First-principles data

According to PBEsol, MgCdZn2S4 [P3m1] (under biaxial strain of -0.5% in the (0001) plane) has a lattice constant a of 3.891 Å, a lattice constant c of 12.96 Å, a density of 3.865 g/cm³, a mean distance to the nearest neighbour of 2.371 Å, a shortest distance from S to its first shell of neighbours of 2.316 Å and a longest distance from S to its first shell of neighbours of 2.510 Å. At the PBE level, Cd2Zn6SeS5Te2 [Cmm2] (+2% (001) biaxial strain, out-of-plane dimension fixed) shows a mean electron mass of 0.10 electron masses. According to PBE, HfZrN2 [P-6m2] (+3.6% [0001] uniaxial strain, lateral dimensions fixed) (remark: doubtful) has a mean Fermi velocity of 5.418 10⁵ m/s. At the MACE-MPA-0+D3(BJ) (machine-learned potential) level, titanium orthosilicate [Cmmm] (under uniaxial strain of -2.25% in the [100] direction) shows a volume of 9.0 Å³ per atom. At the r²SCAN+D3(BJ) level, InGa3S4 [P3m1] (remark: doubtful) shows a mean electron mass of 0.20 electron masses. At the PBE level, aluminium selenide [P61] shows a volume of 25.6 Å³ per atom. In experiments on Al2Se3 (Cc), the volume is 24.63 Å³/atom (diffraction). According to PBE, WC [Fm-3m] (-1.5% biaxial strain in the (110) plane) has a density of states within about 0.2 eV of the Fermi level of 0.514 states/eV per atom, an energy relative to the unstrained cell of 9.483 meV/atom and a mean in-plane stress, positive in tension of -9.958 GPa. According to PBEsol+D3, SnGe2SiO8 [C2/m] (under biaxial strain of -1% in the (001) plane) has a calculated smallest direct gap of 1.890 eV. At the LDA level, delta′-Ti2N [I41/amd] (+1.5% biaxial strain in the (001) plane) shows a volume of 12.3 Å³ per atom. In experiments on unstrained Ti2N (I41/amd), the volume is 12.58 Å³/atom (diffraction). At the PBEsol level, ZnTiO3 [C2/m] shows a shortest distance from Zn to another atom of 2.061 Å. According to PBE, VTaSi4 [Amm2] (lattice parameters set to TiTaSi4 values) has a density of states within about 0.2 eV of the Fermi level of 0.567 states/eV per atom. According to PET-OMAD-S (machine-learned potential), AlGa3As4 [Cm] has a volume of 22.8 Å³ per atom.